Simulation summary

Crystal; Space group; Case; expt.; Theory; Remark; Result
ordered In0.25Sc0.25Al0.5N; P-42m; -; -; SevenNet-0 (machine-learned potential); -; E_form -1.06 eV per atom
Al4Ir2NiPt; Pm; -; -; GGA-PBE; -; average nearest-neighbor distance at the 8-coordinate Al site 2.619 angstrom
CGeSeZn; I2_12_12_1; under biaxial strain of +1.5% in the (100) plane; -; GGA-PBEsol; -; volume per atom 16.8 Å3/atom
InSn; R-3m; -; -; revPBE; doubtful: it includes the strain energy of another functional's geometry; E_form 0.07 eV per atom
Cs2AgBiCl6 (cesium silver bismuth chloride); P4/mmm; -; Cs2AgBiCl6 (Fm-3m): volume 31.43 Å³/atom (293 K, diffraction); MACE-MPA-0 (machine-learned potential); -; volume per atom 34.8 Å3/atom
Cs4LiFeBr8; P4/mmm; -; -; PET-OMat-S (machine-learned potential); -; c44 1.86 GPa
CrN; I4/mmm; +2.25% shear strain between [110] and [001]; unstrained CrN (phase not stated): ordered moment 2.4 μB (for Cr, 77 K); r²SCAN; -; "largest single-site spin moment (m_max) 2.655 μ_B; strain energy Es 1.947 meV/atom; shear stress σs 2.962 GPa"
AgAuCl3Cs2I3; Amm2; ordered Amm2 structure with 67% unlike-atom pairs; -; PBEsol+D3(BJ); doubtful: it includes the strain energy of another functional's geometry; E_form -1.07 eV per atom
BiVS4; P2/m; -; -; DFT-LDA; -; "electronic DOS in a window of about ±0.2 eV centered on the Fermi energy 0.367 states/eV per atom; largest single-site spin moment (m_max) 0.000 μ_B"
CdEuP2Zn; P3m1; under biaxial strain of +1.5% in the (11-20) plane; -; GGA-PBEsol; doubtful; "electronic DOS in a window of about ±0.2 eV centered on the Fermi energy 0.331 states/eV per atom; spin polarisation in the vicinity of the Fermi level 86.02 %"
LiNaO; P4/nmm; under biaxial strain of -0.8% in the (001) plane; -; GGA-PBEsol; -; "lowest ω_opt(Γ) (< 0 if imaginary) 179.2 1/cm; relative permittivity εr (electronic contribution, averaged over directions) 2.980"
O5TiW; Pmn2_1; shear strain of +2.25% between the [010] and [100] directions; -; r²SCAN; -; "strain energy Es 1.266 meV/atom; shear stress σs 1.364 GPa"